Q: What does r²SCAN+D3(BJ) give for a nanosheet of SnHgSe2 (R3m) (2-layer stack)?
A: The mean distance to the closest neighbouring atom is 2.674 Å, the vertical height h between the lowest and highest atoms is 13.10 Å and the mean interlayer distance is 8.038 Å.

Q: What does r²SCAN give for the (110) BeH2 surface (I-42d) (11.1 Å thick film)?
A: The EA is 3.33 eV.

Q: What does r²SCAN give for B on the C site in HgCoC4N4Se4 (I-4) (x_B = 25%)?
A: The calculated maximum bandgap in the neighbourhood of the Fermi energy is 1.087 eV and the calculated HOMO-LUMO energy gap ΔEHL is 0.322 eV.

Q: What does PBEsol give for MgMn2Rh3 (P4/mmm)?
A: The lowest q = 0 optical phonon frequency ν_opt (minus sign if imaginary) is 108.6 cm-1.

Q: What does LDA give for a neutral Sn-on-S antisite (next to 3 In and 1 Sn) in MnSnIn4S8 (R3m) (28-atom cell, from the pure elements) (remark: not the ground state; doubtful: it includes the strain energy of another functional's geometry)?
A: The formation energy E_f is 2.47 eV.

Task: estimate the MACE-MPA-0+D3(BJ) (machine-learned potential) result for CoSb2-type IrN2 (remark: doubtful).
Answer: formation enthalpy 0.31 eV atom⁻¹

Task: estimate the r²SCAN result for a neutral In vacancy in In2GaAlN4 (Amm2) (32-atom host supercell).
Answer: total spin moment ms of the cell 3 μB and maximum spin magnetic moment on a single atom 0.651 μB

Task: estimate the r²SCAN result for MgCd3SeTe3 (P3m1).
Answer: V/N 33.3 Å3/atom

Q: What does PBEsol give for the (311) fcc Ir surface (Fm-3m) (6.9 Å thick film)?
A: The average DOS within approximately ±0.2 eV of the Fermi level is 1.271 states/eV per atom.

Q: What does HSE12s give for the (101) Ca5Mg4Y surface (P4/mmm) (11.4 Å thick film)?
A: The workfunction is 3.05 eV.

Q: What does PET-OMAD-S (machine-learned potential) give for a neutral Si-on-Ge antisite in YIr6Ge3Si (P-6m2) (33-atom cell, from the pure elements)?
A: The formation energy E_f is -0.87 eV.

Q: What does optB86b-vdW give for Al2SiO5 (Cmcm) (remark: doubtful: it includes the strain energy of another functional's geometry)?
A: The formation enthalpy is -3.07 eV atom⁻¹.
Experimentally, Al2SiO5 (Pnma) has a formation enthalpy of -2590 kJ/mol (298.15 K, solution calorimetry and heat capacities).

Task: estimate the HSE12 result for a nanosheet of CrSCl (Pmmn) (2-layer stack).
Answer: maximum spin magnetic moment on a single atom 2.961 μB

Task: estimate the rev-vdW-DF2 result for a neutral Mo vacancy (site 4 of 4) in ordered MoS1.75Se0.25 (P3m1) (36-atom cell, μi = μi(pure element)).
Answer: formation energy E_f 6.73 eV

Task: estimate the r²SCAN result for Na on the Zr site in Zr2VFe3 (R-3m) (1 of 8 replaced) (remark: doubtful).
Answer: a 5.104 Å, c-axis lattice parameter 12.26 Å, doped-site bond distance d_avg, averaged over the 16 nearest neighbours 3.009 Å and ΔV_atom/V_atom 0.039 %

Q: What does HSE03 give for the (11-20) surface of PtNi2Si4 (R-3m) (9.2 Å film)?
A: The calculated bandgap energy is 0.00 eV.

Q: What does vdW-DF2 give for 4H-Ge?
A: The calculated bandgap energy is 0.00 eV.

Task: estimate the HSE06 result for Sr2ScTiO6 (Fm-3m).
Answer: bulk elastic modulus 160 GPa

Q: What does PBEsol give for Zn on the Al site in Ni5Al (Cmmm) (1 of 6 replaced)?
A: The ΔE_sub is 1.22 eV.

Q: What does optB88-vdW give for a nanosheet of Ta2Mo3S10?
A: The workfunction is 6.11 eV.

Task: estimate the PBEsol result for Ag2Ga4As2SeS3 (C2).
Answer: average distance d_avg from Se to the 4 nearest atoms 2.542 Å and average distance d_avg from S to the 4 nearest atoms 2.414 Å

Q: What does vdW-DF2 give for a neutral Sb-on-Ga antisite (next to 2 P and 2 Sb) in In3Ga3P2Sb4 (Cm) (36-atom cell)?
A: The average DOS within approximately ±0.4 eV of the Fermi level is 0.134 states/eV per atom.

Task: estimate the PBEsol+D3(BJ) result for a neutral La vacancy (3-fold site) in La5Si2Te (Fmmm) (32-atom cell, μi = μi(pure element)) (remark: doubtful: it includes the strain energy of another functional's geometry).
Answer: formation energy E_f 2.14 eV

Task: estimate the PET-OMat-S (machine-learned potential) result for Au on the Sn site in A15 Ta3Sn (1 of 8 replaced).
Answer: ΔE_sub 0.32 eV

Q: What does mBEEF give for B substituting for Ni in Ba3NiO4 (R-3c) (1 in 4) (remark: doubtful: the run may have ended in a false, metastable or unconverged electronic or spin state)?
A: The calculated maximum bandgap in the neighbourhood of the Fermi energy is 1.206 eV and the calculated HOMO-LUMO energy gap ΔEHL is 0.000 eV.

Q: What does r²SCAN+rVV10 give for Sb on the Te site (site 1 of 5) in Cd4Zn2STe5 (Cm) (1 of 15 replaced)?
A: The ΔE_sub is 1.80 eV.

Q: What does PBEsol give for Ba6Se5 (C2/m)?
A: The formation enthalpy is -1.83 eV atom⁻¹.

Q: What does HISS give for a nanosheet of CrPO5 (P4/n) (number of layers: 1)?
A: The total magnetic moment per atom is 0.14 Bohr magnetons per atom.

Q: What does HSEsol give for BaPdO3 (C2/m) (remark: doubtful)?
A: The CBM effective mass is 1.05 m₀.

Q: What does sX-LDA give for the (100) Sr2InSn surface (P21/m) (18.7 Å thick film)?
A: The workfunction is 3.24 eV.

Q: What does optB88-vdW give for a neutral Sb vacancy in InGa2AlSb4 (I-42m) (32-atom cell, μi = μi(pure element)) (remark: doubtful: it includes the strain energy of another functional's geometry)?
A: The formation energy E_f is 2.11 eV.

Task: estimate the HSE06+D3(BJ) result for N on the O site in H3OBr (R3m) (1 of 9 replaced) (remark: doubtful: differences from other cells or methods may come from unequal k-meshes, smearings or other settings).
Answer: maximum spin magnetic moment on a single atom 0.301 μB